DFT results

At the HSE06 hybrid DFT level, ZrNiZnAl (P-3m1) shows a frequency of the lowest Γ-point optical mode (negative values denote imaginary frequencies) of 116.2 1/cm. According to r²SCAN+rVV10, Mg2 Rh4 Si1 Zn1 (P4/mmm) (remark: doubtful: it includes the strain energy of another functional's geometry) has an E_form of -0.68 eV per atom. According to PET-MAD-S 1.6 (machine-learned potential), shirokshinite (KNaMg₂Si₄O₁₀F₂) has a cell volume per atom of 12.0 Å³ per atom. Experiment gives KNaMg2Si4O10F2 (C2/m) a volume of 12.02 Å³/atom (diffraction). At the r²SCAN+rVV10 level, Co1 Cr2 O6 Sn1 (R3) shows a cell volume per atom of 10.3 Å³ per atom. According to WC, β-niobium monohydride (remark: doubtful: it includes the strain energy of another functional's geometry) has an E_form of -0.30 eV per atom. According to r2SCAN meta-GGA, C4 Ge2 Pb3 Sn3 (Cm) has an E_form of 0.86 eV per atom. According to HSE06 hybrid DFT, Hf2 Mn1 Ti3 (R3̄m) has a bulk modulus B of 130 GPa. According to DFT (PBEsol), GaIn6Sb2As5 (R3m) has a cell volume per atom of 29.2 Å³ per atom. At the r2SCAN meta-GGA level, Ca1 O6 Pb2 Pt1 (Cmmm) (remark: without LO-TO splitting) shows a highest phonon wavenumber at q = 0 (without LO–TO splitting) of 611 1/cm. At the HSE12s level, Ta4 W1 (I4/m) shows a density of states within about 0.2 eV of the Fermi energy of 0.820 states/eV per atom. At the DFT (PBEsol) level, Al3 Mo1 Ti2 (P2/m) shows a cell volume per atom of 15.4 Å³ per atom. At the MACE-MPA-0 (machine-learned potential) level, Ca2AuCu (P4/mmm) shows a bulk modulus B of 42 GPa. According to HSE06 hybrid DFT, Ba3 Cd1 Mg3 Pd3 Zn2 (Cm) has a theoretical bandgap of 0.00 eV. According to r2SCAN meta-GGA, ScIn2AlN4 (P2/m) has a cell volume per atom of 11.3 Å³ per atom. According to DFT (PBEsol), Li1 O4 Rb1 Se1 (F4̄3m) has a VRH Poisson's ratio of 0.393. According to SevenNet-l3i5 (machine-learned potential), Al1 B2 Ga1 Sb4 (Amm2) has a frequency of the lowest Γ-point optical mode (negative values denote imaginary frequencies) of 48.50 1/cm. According to WC, Al1 As1 B2 P2 (I4̄m2) has a theoretical bandgap of 0.55 eV. At the r2SCAN meta-GGA level, Sc3GaN4 (I4/mmm) (remark: without LO-TO splitting) shows a highest phonon wavenumber at q = 0 (without LO–TO splitting) of 573 1/cm. According to HSEsol+SOC, 2H-tantalum disulfide (P6₃/mmc) has a theoretical bandgap of 0.00 eV. According to HSE06 hybrid DFT, RhNi2Mg3 (P4/mmm) has a cell volume per atom of 14.1 Å³ per atom. At the HSE06 hybrid DFT level, Al1 Co1 Ni1 (Cmcm) (remark: doubtful) shows a frequency of the lowest Γ-point optical mode (negative values denote imaginary frequencies) of 97.85 1/cm. According to PET-MAD-S 1.6 (machine-learned potential), Hg5 S2 Se2 Te1 (R3m) has an arithmetic mean of the Voigt and Reuss shear moduli of 13.33 GPa, an E_VRH of 36.50 GPa, an elastic modulus C11 of 64.84 GPa, an elastic modulus C12 of 39.90 GPa, an elastic modulus C13 of 32.78 GPa and an elastic modulus C33 of 77.17 GPa. At the r2SCAN meta-GGA level, CdZn3SeTe3 (R3m) (at 2 GPa) shows a ΔV/V0 of -3.595 %. According to EAM (force field), Mo2 Ti3 (R3̄m) ((0001) biaxial strain, ε = +2%) (remark: without LO-TO splitting) has a highest phonon wavenumber at q = 0 (without LO–TO splitting) of 310 1/cm. According to r2SCAN meta-GGA, P1 S2 Sc3 (C2/m) has a density of states within about 0.4 eV of the Fermi energy of 0.440 states/eV per atom and a maximum zone-centre phonon frequency ω_max of the modelled cell of 355.9 1/cm. According to DFT (PBEsol), Au2 Mo1 Pt2 (P3̄m1) has a cell volume per atom of 15.9 Å³ per atom. At the DFT-LDA level, N2 Sr1 Ti1 (R3̄m) shows a theoretical bandgap of 0.00 eV. In the lab, N2 Sr1 Ti1 (P4/nmm) shows a band gap of 1.63 eV (polycrystal, optical absorption edge). At the r2SCAN meta-GGA level, Ag1 Zn2 (P3̄m1) (at the lattice parameters of PtZn₂) shows a frequency of the lowest Γ-point optical mode (negative values denote imaginary frequencies) of 91.19 1/cm. According to r2SCAN meta-GGA, Al2 B6 Zn1 (P6/mmm) has an electrical resistivity at 300 K of 3.9 micro-ohm cm. At the r²SCAN-L level, Cd2 K1 Li2 O4 Rb1 (Cm) shows an effective mass of electrons of 0.32 m_0. According to DFT (PBEsol), FeSi₂ (iron disilicide) (P4/mmm) ((001) biaxial strain, ε = -1.6%) has a cell volume per atom of 11.9 Å³ per atom. As measured, unstrained FeSi2 (P4/mmm) has a volume of 12.47 Å³/atom (diffraction). At the MS2 level, Bi2 La1 Pt1 (P4/nmm) (remark: doubtful: it includes the strain energy of another functional's geometry) shows an E_form of -0.73 eV per atom.